DFT results

HSE06 run on NaTiO(AsO₄) (space group P2₁/c, no. 14) finished: high-frequency dielectric constant ε∞ = 3.58, refractive index = 1.89, n_max − n_min = 0.178, optical reflectivity at photon energies below Eg = 0.095, electronic polarizability = 10.6 Å³ per formula unit
HSE06 run on CsCN7 (space group P212121) finished: high-frequency dielectric constant ε∞ = 2.51, refractive index = 1.59, n_max − n_min = 0.096, optical reflectivity at photon energies below Eg = 0.051, electronic polarizability = 11.7 Å³ per formula unit
r²SCAN and r²SCAN+rVV10 run on Sr₂CaS₃ (space group P3̄m1, no. 164) finished: high-frequency dielectric constant ε∞ = 4.41, ε_ionic = 5.97, refractive index = 2.10, n_max − n_min = 0.001, optical reflectivity at photon energies below Eg = 0.126, electronic polarizability = 19.6 Å³ per formula unit
HSE06 run on CeOCl (space group P4/nmm) finished: high-frequency dielectric constant ε∞ = 3.98, refractive index = 1.99, n_max − n_min = 0.059, optical reflectivity at photon energies below Eg = 0.110, electronic polarizability = 6.82 Å³ per formula unit
r²SCAN and r²SCAN+rVV10 run on C₈H₁₂FeK₂N₁₂ (space group R3̄, no. 148) finished: high-frequency dielectric constant ε∞ = 2.57, ε_ionic = 2.21, refractive index = 1.60, n_max − n_min = 0.097, optical reflectivity at photon energies below Eg = 0.054, electronic polarizability = 33.7 Å³ per formula unit
r²SCAN+U and HSE06 run on MnVSb₂O₈ (space group Cmmm, no. 65) finished: high-frequency dielectric constant ε∞ = 4.45, ε_ionic = 7.29, refractive index = 2.11, n_max − n_min = 0.247, optical reflectivity at photon energies below Eg = 0.127, electronic polarizability = 17.1 Å³ per formula unit
r²SCAN and PBEsol+U run on Bi3RuO7 (space group C2221) (remark: has imaginary modes) finished: high-frequency dielectric constant ε∞ = 16.3, refractive index = 4.04, n_max − n_min = 0.424, optical reflectivity at photon energies below Eg = 0.364, electronic polarizability = 31.3 Å³ per formula unit, highest LO frequency of the IR-active modes = 712 1/cm
r²SCAN+rVV10 and HSE06 run on CuC₄N₂H₄Cl₂ (space group C2/m, no. 12) finished: high-frequency dielectric constant ε∞ = 3.41, ε_ionic = 2.01, refractive index = 1.85, n_max − n_min = 0.213, optical reflectivity at photon energies below Eg = 0.088, electronic polarizability = 15.5 Å³ per formula unit
HSE06 run on SrNi(SeO4)2 (space group R-3) finished: high-frequency dielectric constant ε∞ = 3.14, refractive index = 1.77, n_max − n_min = 0.049, optical reflectivity at photon energies below Eg = 0.077, electronic polarizability = 15.1 Å³ per formula unit
HSE06 run on NiV₂O₆ (space group C2/m, no. 12) finished: high-frequency dielectric constant ε∞ = 5.00, refractive index = 2.24, n_max − n_min = 0.217, optical reflectivity at photon energies below Eg = 0.146, electronic polarizability = 13.6 Å³ per formula unit
HSE06 run on γ-Ge3N4 (space group Fd-3m) finished: high-frequency dielectric constant ε∞ = 6.02, refractive index = 2.45, n_max − n_min = 0.000, optical reflectivity at photon energies below Eg = 0.177, electronic polarizability = 10.4 Å³ per formula unit; vs measured: refractive index = 2.4 (Brillouin scattering combined with laser ultrasonics)
PBEsol+U run on double perovskite Gd₂MgIrO₆ finished: high-frequency dielectric constant ε∞ = 7.94, ε_ionic = 12.7, refractive index = 2.82, n_max − n_min = 0.397, optical reflectivity at photon energies below Eg = 0.227, electronic polarizability = 19.3 Å³ per formula unit